VWN2 (space group Imm2) (+0.8% uniaxial strain along [001]) was studied in PBE, where its longest distance from V to its first shell of neighbours equals 2.144 Å and its mean transverse strain equals -0.152 %.
Within rev-vdW-DF2, Sc2Ge2Te5 (space group No. 164) is found to have a volume of 28.5 Å³ per atom.
Within TPSS, PtPdSi2 (space group No. 11) is found to have a density of states within about 0.2 eV of the Fermi level of 0.265 states/eV per atom.
ordered ZrS1.5Se0.5 (space group No. 156) was studied in vdW-DF-C09, where its calculated smallest direct gap equals 1.017 eV.
C (carbon) (space group No. 227) (+1% (001) biaxial strain) was studied in LDA, where its volume equals 5.7 Å³ per atom. In the lab, unstrained C (Fd-3m) shows a volume of 5.67 Å³/atom (diffraction).
WTa (space group No. 129) was studied in PBE, where its energy of formation equals -0.07 eV per atom.
Within revPBE, TiMoCo4 (space group F-43m) is found to have a density of states within about 0.2 eV of the Fermi level of 1.847 states/eV per atom.
FeHfGe (space group No. 189) (-3% (10-10) biaxial strain) was studied in PBEsol, where its volume equals 14.2 Å³ per atom.
NiCrCa3O6 (space group No. 15) was studied in PBE+U, where its lattice constant a equals 8.948 Å, its lattice constant b equals 9.183 Å, its lattice constant c equals 6.264 Å and its β of the conventional cell equals 93.80 °.
GaScO3 (space group No. 12) (-1% axial strain in the [100] direction) was studied in PBEsol, where its volume equals 11.7 Å³ per atom.
L10 PtPd (space group P4/mmm) (+1.5% biaxial strain in the (001) plane, other dimensions held) was studied in PET-OMat-S (machine-learned potential), where its lowest optical phonon at the zone centre (negative if imaginary) equals 130.9 cm⁻¹.
Within PBE, Al2Ti (space group No. 65) (ε_biax = -3.6% in the (001) plane, all other strains zero) is found to have a density of states within about 0.2 eV of the Fermi level of 0.404 states/eV per atom, an energy relative to the unstrained cell of 36.90 meV/atom and a mean in-plane stress, positive in tension of -11.22 GPa.